Computed values

Calculations on Mg2SrSb2 (P-3m1, trigonal) (+1% biaxial strain in the (0001) plane) with PBEsol yield a lattice constant a of 4.749 Å, a lattice constant c of 7.706 Å, a density of 4.190 g/cm³, a mean distance to the nearest neighbour of 2.981 Å, a shortest distance from Sr to its first shell of neighbours of 3.367 Å and a longest distance from Sr to its first shell of neighbours of 3.367 Å. Experiment gives unstrained Mg2SrSb2 (Al2CaSi2 type, P-3m1) a density of 4.2 g/cm³ (X-ray density). Experiment gives unstrained Mg2SrSb2 (P-3m1) a = 4.701, c = 7.822 Å (polycrystal, powder X-ray diffraction).
Calculations on WVC (I-4m2) with PBEsol yield a density of states within about 0.2 eV of the Fermi level of 0.655 states/eV per atom, a shear modulus (Hill average) of 139.0 GPa, a Young's modulus (Hill average) of 351.4 GPa, an elastic constant C11 of 613.5 GPa, an elastic constant C12 of 132.2 GPa and an elastic constant C13 of 151.7 GPa.
Calculations on Li3AgCl4 (Pm-3m) with PBEsol yield a shear modulus (Hill average) of 16.88 GPa, a Young's modulus (Hill average) of 44.56 GPa, a highest zone-centre vibration of the computed cell of 232.1 cm⁻¹, an energy of mixing from AgCl and LiCl in the Fm-3m structure of 27.05 meV/atom, a Poisson's ratio (Hill average) of 0.320 and a longitudinal speed of sound in a polycrystal of 4.526 km/s.
With MEAM (force field), we obtain for rock-salt TiC (Fm-3m) (-1.2% biaxial strain in the (001) plane) an energy relative to the unstrained cell of 5.878 meV/atom and a mean in-plane stress, positive in tension of -7.456 GPa.
With PET-OMAD-S (machine-learned potential), we obtain for tetragonal lanthanum vanadate (I4_1/amd, tetragonal) a bulk modulus of 60 GPa. When LaVO4 (I41/amd) is measured, the bulk modulus is 93 GPa (nanostructure, high-pressure XRD).
Calculations on NaCl-type yttrium monosulfide (+2% uniaxial strain along [110]) with PET-OMat-S (machine-learned potential) (remark: without LO-TO splitting) yield a highest zone-center phonon of 282 cm-1.
Calculations on SrGe4 (I4/mmm, tetragonal) with PBEsol yield a calculated band gap of 0.00 eV.
With HSE06@PBE, we obtain for indium(I) iodide (Cmcm, orthorhombic) a calculated band gap of 1.70 eV.
With PBEsol, we obtain for AlB2-type VB2 (P6/mmm) (at 10 GPa) a volume of 7.4 Å³/atom. As measured, VB2 (P6/mmm) at ambient pressure has a volume of 7.93 Å³/atom (295 K, diffraction).
Calculations on VRuSi (F-43m) with PET-OMAD-S (machine-learned potential) yield a shear modulus (Hill average) of 38.82 GPa, a Young's modulus (Hill average) of 109.4 GPa, an elastic constant C11 of 242.2 GPa, an elastic constant C12 of 181.8 GPa, an elastic constant C44 of 45.94 GPa and a Poisson's ratio (Hill average) of 0.410.
With HSE06, we obtain for hexagonal zinc telluride (P6_3mc, hexagonal) a calculated smallest direct gap of 2.287 eV. In experiments on ZnTe (P63mc), the band gap is 2.3 eV (nanostructure, micro-photoluminescence of single nanowires at room temperature).
Calculations on Ti4CN3 (Pm-3m, cubic) with PET-OMAD-S (machine-learned potential) yield a volume of 9.4 Å³/atom.
Calculations on Pt5La (P6/mmm, hexagonal) (on the lattice of LaZn5) with PBEsol yield a resistivity times mean free path, ρλ (along c) of 6.274 10⁻¹⁶ Ω m².
With PBEsol, we obtain for ZnBeS2 (P3m1, trigonal) (+3% uniaxial strain along [0001], other dimensions held) a hole mass (harmonic mean over directions) of 0.527 m_e, an energy relative to the unstrained cell of 8.228 meV/atom and a uniaxial stress, positive in tension of 5.349 GPa.
Calculations on SiSn (P-6m2, hexagonal) (+1.5% biaxial strain in the (0001) plane) with MS2 yield a volume of 27.6 Å³/atom.
Calculations on K3BrO (Pm-3m, cubic) (on the lattice of K3AuO) with r2SCAN yield a calculated smallest direct gap of 1.327 eV.
With PET-OMAD-S (machine-learned potential), we obtain for alpha-quartz silicon dioxide (-2.4% biaxial strain in the (0001) plane) a mean lattice thermal conductivity at 300 K of 8.074 W/(m K), a lattice thermal conductivity across the c axis at 300 K of 5.646 W/(m K), a lattice thermal conductivity along the c axis at 300 K of 12.93 W/(m K) and a mean lattice thermal conductivity at 300 K with a single isotope of each element of 8.094 W/(m K). In the lab, unstrained SiO2 (alpha-quartz, P3121) shows a thermal conductivity of 7.69 W/(m K) (polycrystal, 298 K). In the lab, unstrained SiO2 (quartz, P3121) shows a thermal conductivity of 9.2 W/(m K) (single crystal, along c, 298 K). In the lab, unstrained SiO2 (α-quartz, P3121) shows a thermal conductivity of 7.5 W/(m K) (in the basal plane, 250 K).
With r2SCAN, we obtain for SnCs2Br5Cl (I4mm, tetragonal) (remark: doubtful) a hole mass (harmonic mean over directions) of 1.246 m_e.
Calculations on SnSi3 (P-4m2, tetragonal) (-2.4% uniaxial strain along [100]) with TPSS yield a volume of 23.4 Å³/atom.
Calculations on Pb3BaF8 (Pm-3m, cubic) with PBEsol yield a formation energy of -2.75 eV/atom.
With LDA, we obtain for W2Mo (I4/mmm, tetragonal) (on the lattice of NbW2) a density of states within about 0.2 eV of the Fermi level of 0.523 states/eV per atom, a mean Fermi velocity of 7.150 10⁵ m/s, a shear modulus (Hill average) of 131.2 GPa, a Young's modulus (Hill average) of 339.1 GPa, an elastic constant C11 of 479.4 GPa and an elastic constant C12 of 171.0 GPa.
With GFN1-xTB (tight binding), we obtain for hcp titanium (-2.4% biaxial strain in the (0001) plane, other dimensions held) a lowest optical phonon at the zone centre (negative if imaginary) of 152.7 cm⁻¹.
With PBE, we obtain for antifluorite lithium sulphide (Fm-3m, cubic) (at 5 GPa) a shear modulus (Hill average) of 38.01 GPa, a Young's modulus (Hill average) of 93.98 GPa, an elastic constant C11 of 105.3 GPa, an elastic constant C12 of 36.44 GPa and an elastic constant C44 of 40.59 GPa.
With MACE-MPA-0 (machine-learned potential), we obtain for Ag3Sn (Pm-3m) a volume of 19.6 Å³/atom. Measurements on Ag3Sn (Pmmn) find a volume of 18.49 Å³/atom (diffraction).